Computed values

With rigid-ion Morse (force field), we obtain for ordered BaZr<sub>0.5</sub>Ti<sub>0.5</sub>O<sub>3</sub> (P4mm, tetragonal) ([100] axis strained uniaxially by +1%) a V/N of 14 Å³ per atom.
With PET-OMAD-S (machine-learned potential), we obtain for ordered Mg<sub>0.5</sub>Cd<sub>0.25</sub>Zn<sub>0.25</sub>S (Pm, monoclinic) (+1.5% (010) biaxial strain) a V/N of 23 Å³ per atom.
Calculations on cubic perovskite cesium lead trichloride (+1.6% (111) biaxial strain) with GGA-PBE yield a V/N of 38 Å³ per atom. In experiments on unstrained CsPbCl3 (Pm-3m), the volume is 35.22 Å³/atom (diffraction).
With GGA-PBEsol, we obtain for In1 La2 O6 Sc1 (P2<sub>1</sub>/c, monoclinic) (+2.4% (001) biaxial strain) a V/N of 14 Å³ per atom.
With r2SCAN+D3(BJ), we obtain for beta-bismuth(I) iodide (+2.4% (100) biaxial strain) a V/N of 42 Å³ per atom. Experiment gives unstrained BiI (C2/m) a volume of 39.78 Å³/atom (diffraction).
Calculations on beta-thorium disilicide with PET-OMat-S (machine-learned potential) yield a V/N of 20 Å³ per atom. In experiments on it, the volume is 20.38 Å³/atom (diffraction).
Calculations on Hf3 N6 Ta2 W1 (P-6, hexagonal) ([1-100] axis strained uniaxially by +1.2%) with MACE-MPA-0 (machine-learned potential) yield a V/N of 12 Å³ per atom.
Calculations on Ge4 In1 Pd1 Y2 (P4/mmm, tetragonal) with PET-OMAD-S (machine-learned potential) yield a V/N of 19 Å³ per atom.
Calculations on In1 La2 Ni2 (P4/mbm, tetragonal) with SevenNet-0 (machine-learned potential) yield a V/N of 23 Å³ per atom.
With vdW-DF-cx, we obtain for Hf1 O6 Sn1 Sr2 (C2/m, monoclinic) a V/N of 14 Å³ per atom.
With GGA-PBE, we obtain for Ti4CrBi2 (I4/mcm) a V/N of 20 Å³ per atom.
With MACE-MPA-0 (machine-learned potential), we obtain for talmessite (Ca<sub>2</sub>MgH<sub>4</sub>As<sub>2</sub>O<sub>10</sub>) a V/N of 11 Å³ per atom.